Calculated properties

r²SCAN run on Ni12ScB6 (#36) finished: computed E_g = 0.00 eV
an optimally tuned hybrid with spin-orbit coupling run on Ag2BaGeS4 (#121) finished: computed E_g = 2.09 eV; vs observed: band gap 2.02 eV (powder, UV-Vis-NIR diffuse reflectance)
r2SCANh run on double perovskite WFeCa2O6 finished: computed E_g = 1.41 eV
G0W0 with spin-orbit coupling run on beta-HfMo2O8 (C2/c) finished: computed E_g = 4.82 eV